Calculated properties

At the GGA-PBEsol level, a (101̄0)-oriented NiAs-type chromium monotelluride surface (3.6 Å film) shows a net moment of 2.00 μB/atom. At the PET-OMat-S (machine-learned potential) level, the (111) surface of fluorite-type LuH2 [Fm-3m] (5.8 Å film) shows a surface energy of 0.87 J/m2. According to r²SCAN, SnTiSr₂O₆ [#123] has a volume of 12.7 Å³/atom. According to r²SCAN, a neutral Mo vacancy (next to 6 Mo and 2 Ta) in MoTa [#166] (32-atom cell) has a mean outward shift of the defect site's first shell of neighbours of -0.037 Å and a largest shift of a host atom of 0.090 Å. According to MACE-MPA-0+D3(BJ) (machine-learned potential), a (010)-oriented GeSiN₂O surface [#9] (5.6 Å film) has a surface energy of 1.90 J/m2. According to WC, a (010)-oriented Zn₃CaO₄ surface [#38] (3.9 Å film) has a work function of 5.27 eV. At the GGA-PBEsol level, Cd₂ZnMgO₄ [#38] shows a longitudinal speed of sound in a polycrystal of 5.074 km/s, a transverse speed of sound in a polycrystal of 2.051 km/s and an elastic Debye temperature of 283.0 K. According to LDA, CoNiIn2 [P4/mmm] has a lattice constant a of 3.041 Å and a lattice constant c of 6.184 Å. At the LDA level, a neutral Ti vacancy in ordered Zr₀.₅Ti₀.₅N [#166] (28-atom cell, from the pure elements) (remark: doubtful: it includes the strain energy of another functional's geometry) shows a defect formation energy of 3.86 eV. According to AM05, AgCuSc₂ [#225] has a volume of 18.1 Å³/atom. According to LDA, an atomically thin sheet of TaHfSe₄ [#10] (2 layers) has a density of states within about 0.2 eV of the Fermi level of 0.378 states/eV per atom. At the GGA-PBEsol level, Sn₂GeSi₃N₈ [#6] shows an energy of mixing from Sn3Si3N8 and Ge3Si3N8 in the Pm structure of 16.93 meV/atom. At the GGA-PBEsol level, ordered Al₀.₅In₀.₅N [#115] shows a volume of 12.8 Å³/atom. According to GGA-PBEsol, a (112̄0)-oriented LuMg surface [#187] (6.5 Å film) has a work function of 3.23 eV. According to r²SCAN, AlB₃P₄ [#215] has a volume of 13.9 Å³/atom. At the r²SCAN level, ordered W₀.₅Mo₀.₅N [#194] (remark: doubtful: the average over energy may be far from the value at the Fermi level itself, and can even change the other way) shows a density of states within about 0.4 eV of the Fermi level of 0.358 states/eV per atom. At the PET-OMat-S (machine-learned potential) level, Al₃Lu [#194] shows a volume of 18.9 Å³/atom. At the r²SCAN level, W on the Ta site (site 1 of 2) in Ta₂LuYO₈ [#5] (1 in 4) shows a lattice constant a of 6.960 Å, a lattice constant b of 10.91 Å, a lattice constant c of 5.054 Å, a mean distance from the doped site to its 4 nearest neighbours of 1.897 Å and a change in volume per atom of -0.015 %. According to HSE, an atomically thin sheet of ScHO₂ [#36] (1 layer) has an electron affinity of 0.93 eV. At the r²SCAN level, Sb substituting for Zr in BaZrO3 [I4/mcm] (1 in 6) shows a substitution energy of 7.78 eV. According to revPBE+D3(BJ), a (112̄0)-oriented wurtzite cadmium telluride surface [#186] (11.7 Å film) has an ionization energy of 4.94 eV. Experiment gives CdTe (F-43m) an ionisation energy of 5.8 eV. According to MACE-MPA-0 (machine-learned potential), a neutral O vacancy (site 3 of 3) in ordered Sn₀.₇₅Ge₀.₂₅O₂ [#65] (24-atom cell, from the pure elements) has a defect formation energy of 4.42 eV. At the r²SCAN+rVV10 level, the (001) surface of W2MoSi6 [C222] (6.6 Å film) shows a theoretical band gap of 0.00 eV. According to GGA-PBEsol, Pb on the In site (next to 4 Sb) in In₄BAs₂Sb₃ [#8] (1 in 12) has a density of states within about 0.4 eV of the Fermi level of 0.167 states/eV per atom. According to PET-OMAD-S+D3(BJ) (machine-learned potential), antimony triselenide (Sb₂Se₃) [#62] has a volume of 24.6 Å³/atom. When Sb2Se3 (Pnma) is measured, the volume is 26.92 Å³/atom (diffraction). At the GGA-PBE level, the (110) face of gallium phosphide (GaP) (15.4 Å film) shows an ionization energy of 5.34 eV. In the lab, it shows an ionisation energy of 6.01 eV ((110) face). According to rev-vdW-DF2, CuAlPBr [R3m] has a lattice constant a of 3.754 Å, a lattice constant c of 20.40 Å, a density of 4.030 g/cm³, a mean distance to the nearest neighbour of 2.368 Å and a mean spacing of the layers of 6.801 Å. According to r²SCAN, a neutral Li vacancy in Hg₃Li [#194] (24-atom cell) (remark: doubtful) has a density of states within about 0.4 eV of the Fermi level of 0.268 states/eV per atom. According to LDA, tantalum (Ta) [#229] has a density of states within about 0.4 eV of the Fermi level of 1.251 states/eV per atom. According to GGA-PBE, AlGa₃As₃N [#6] (remark: doubtful: it includes the strain energy of another functional's geometry) has an energy of formation of -0.29 eV/atom. At the PET-OMat-S (machine-learned potential) level, GaB₂N₃ [#44] shows a volume of 7.6 Å³/atom. According to PBE+D3(BJ), indium monosulfide (InS) [#194] has a theoretical smallest direct gap of 0.781 eV. In the lab, InS (β, orthorhombic) shows a smallest direct gap of 2.58 eV.